monoclinic MgCs2SiTeSe3 (Cm)
functional: hybrid DFT (HSE06)
remark: doubtful: it includes the strain energy of another functional's geometry
formation energy: -1.05 eV/atom

MgZn2SSe2 (Cmc21)
functional: DFT (PBEsol)
formation energy: -0.90 eV/atom

orthorhombic Hf3GaC (Cmcm)
functional: DFT (r2SCAN)
formation energy: -0.80 eV/atom

monoclinic Y4PSe2Te (P2/m)
functional: DFT (PBEsol)
formation energy: -1.73 eV/atom

monoclinic Co3IrGe4 (C2/m)
functional: r²SCAN+rVV10
formation energy: -0.10 eV/atom

PtAuSe2 (P2/m)
functional: DFT (r2SCAN)
formation energy: -0.21 eV/atom

CaFeN3 (Cmcm)
functional: RPA@r²SCAN
formation energy: -0.19 eV/atom

hexagonal SrLiAs (P63/mmc)
functional: DFT (r2SCAN)
formation energy: -1.22 eV/atom

rhombohedral SnTiO3 (R-3c)
functional: optB88-vdW
remark: doubtful: it includes the strain energy of another functional's geometry
formation energy: -2.52 eV/atom

monoclinic Zr2V2B3 (C2/m)
functional: DFT (PBEsol)
formation energy: -0.32 eV/atom

monoclinic Fe3Mn2Pt4Ni3 (P2/m)
functional: DFT (PBEsol)
remark: doubtful
formation energy: -0.14 eV/atom

rhombohedral SrAu3 (R-3m)
functional: DFT (LDA)
remark: doubtful: it includes the strain energy of another functional's geometry
formation energy: -0.46 eV/atom

rhombohedral HgZn6Se7 (R3m)
functional: DFT (PBEsol)
formation energy: -0.58 eV/atom

orthorhombic silver indium ditelluride (Amm2)
functional: DFT (PBEsol)
formation energy: -0.16 eV/atom
measured: AgInTe2 (I-42d): formation enthalpy -115.1 kJ/mol (powder, 298 K, solid-state EMF at 420-489 K)

tetragonal Ni2CoCuIn8 (P422)
functional: optPBE-vdW
formation energy: -0.02 eV/atom

tetragonal Fe2ZnGa (I4/mmm)
functional: PET-OMat-S (machine-learned potential)
formation energy: -0.05 eV/atom